DFT results

L12 Ni3Ge (Pm-3m) by DFT-r2SCAN => magnetic moment per atom 0.00 μB per atom
LiBiS2 (R-3m, No. 166) by r²SCAN+rVV10 => magnetic moment per atom 0.00 μB per atom
LiSr2MnH6 (Fm-3m, No. 225) by DFT-PBE => magnetic moment per atom 0.00 μB per atom
La5Cr3Tc3O18 (P3, No. 143) by DFT-r2SCAN => ρ_calc 6.66 g cm⁻³, E_hull (compound itself excluded from the hull) 15 meV/atom, cohesive energy E_c 6.27 eV/atom
FeCr(BO3)2 (P2_1/c, No. 14) by r²SCAN+rVV10 => formation energy from the elements -2.37 eV/atom
KBaAg2O4 (P4/mmm) by DFT-r2SCAN => first-step weight loss due to O2 release 3.5 %
Rb2ZnSiTe4 (I-42m, No. 121) by DFT-HSE06 => computed energy band gap 1.87 eV
LaCuS2 (P2_1/c, No. 14) by DFT-PBE => formation energy from the elements -1.48 eV/atom
SrCdOsO5 (C2/c, No. 15), element: Os by PBEsol+U+V (U and V by linear response) => energy gap at the PBEsol+U+V level 1.07 eV
HfRu5B (P2/m, No. 10), non-spin-polarized by DFT-r2SCAN => formation energy from the elements -0.27 eV/atom
Ni5CuGa2Al2 (R-3m, No. 166), non-spin-polarized by DFT-r2SCAN => formation energy from the elements -0.44 eV/atom
Mn2Ni4AlGe (P4/mmm) by DFT-r2SCAN => V/N 12.0 Å³/atom
Na2MgFeO4 (P2/c, No. 13) by r²SCAN+U => computed lowest direct bandgap 1.34 eV
BaAl4S7 (Cmm2, No. 35) by r²SCANh => computed energy band gap 3.49 eV
V2P (divanadium phosphide) (Pnma, No. 62) by DFT-PBE => ρ_calc 5.78 g cm⁻³, E_hull (compound itself excluded from the hull) -1 meV/atom, cohesive energy E_c 5.55 eV/atom, electronic density of states at the Fermi level N(E_F) 0.76 per eV per atom
NaFeO2 (P41212) by DFT-r2SCAN => magnetic moment per atom 0.00 μB per atom [experimental value: NaFeO2 (R-3m): saturation moment per atom 1.25 μB (in a saturating field, pulsed-field magnetization to 25 T)]
SbO2F (Cmc2_1, No. 36) by r²SCAN+rVV10 => E_hull (compound itself excluded from the hull) 32 meV/atom
Ca4FeO5 (R-3m, No. 166) by a learned potential, at 300 K with vibrations, on a structure that the potential relaxed and DFT didn't => volume at 300 K from a machine-learned potential including vibrational effects 13.03 Å³/atom
Ba3AlP3 (Cmce, No. 64) by r²SCAN+rVV10 => magnetic moment per atom 0.00 μB per atom
K2NiF4-type rubidium tetrafluorozincate by DFT-PBE => formation energy from the elements -2.58 eV/atom
IrSbTe (P2_13, No. 198), start: r²SCAN by GW (G₀W₀@r²SCAN) => computed energy band gap 1.07 eV
TiMo2N2 (R-3m, No. 166) by DFT-r2SCAN => formation energy from the elements -0.89 eV/atom
BaPtF5 (P-1, No. 2) by DFT-r2SCAN => V/N 15.7 Å³/atom
LaIrF6 (R-3m, No. 166) by DFT-HSE06 => computed lowest direct bandgap 4.51 eV